DFT results

Q: What does DFT (PBEsol) give for ordered AgAlS1.5Te0.5 (C2) (under uniaxial strain of -0.8% in the [001] direction)?
A: The calculated VBM–CBM gap is 1.4 eV.

Q: What does HSE06 hybrid DFT give for Co2NiCu (P21/m) (under uniaxial strain of -1.5% in the [100] direction)?
A: The calculated VBM–CBM gap is 0.0 eV.

Task: estimate the BEEF-vdW result for GeSi5 (P2/c) (+3% biaxial (001) strain at constant perpendicular cell length).
Answer: calculated VBM–CBM gap 0.5 eV

Q: What does PBE0 give for LiAlSe2 (R3m)?
A: The calculated VBM–CBM gap is 2.4 eV.
In experiments on LiAlSe2 (Pna21), the band gap is 3.6 eV (powder, optical band gap).